Calculated properties

Experimentally, AlBr3 (P21/c) has a volume of 34.16 Å³/atom (293 K, diffraction). PET-MAD (a learned potential that was trained on r2SCAN), at its own relaxed structure and not DFT's gives AlBr3 (P21/c) a cell volume per atom of 35 Å3/atom. vdW-DF3-opt2 gives LaCuOS (P4/nmm) a formation energy of -2.2 eV/atom. As measured, NiI2 (R-3m) has an ordered moment of 1.6 μB (for Ni, at 4.2 K). GGA-PBEsol predicts that CdCl2-type nickel(II) iodide (R-3m, No. 166) has a site-resolved spin magnetic moment of Ni of 1.11 Bohr magnetons. Measurements on Sr2MgSi2O7 (P-421m) find a = 8.01, c = 5.164 Å (powder X-ray diffraction). B3LYP gives melilite-type strontium magnesium disilicate a cell parameter a of 8.067 Å and a lattice constant c of 5.222 Å. r²SCAN gives stibiocolumbite (NbSbO₄) a high-frequency dielectric constant of 5.63. In experiments on Tl2CdSnSe4 (I-42m), a = 8.049, c = 6.857 Å (polycrystal, powder X-ray diffraction). optB88-vdW gives Tl₂CdSnSe₄ (I-42m, No. 121) a cell parameter a of 8.135 Å and a lattice constant c of 6.972 Å. In the lab, Er3Al5O12 (Ia-3d) shows a volume of 10.75 Å³/atom (295 K, diffraction). r²SCAN predicts that ErAG garnet has a cell volume per atom of 11 Å3/atom. Measurements on PdCu3 (Pm-3m) find a = 3.65 Å (L1_2). optB86b-vdW gives L12 PdCu₃ a cell parameter a of 3.689 Å.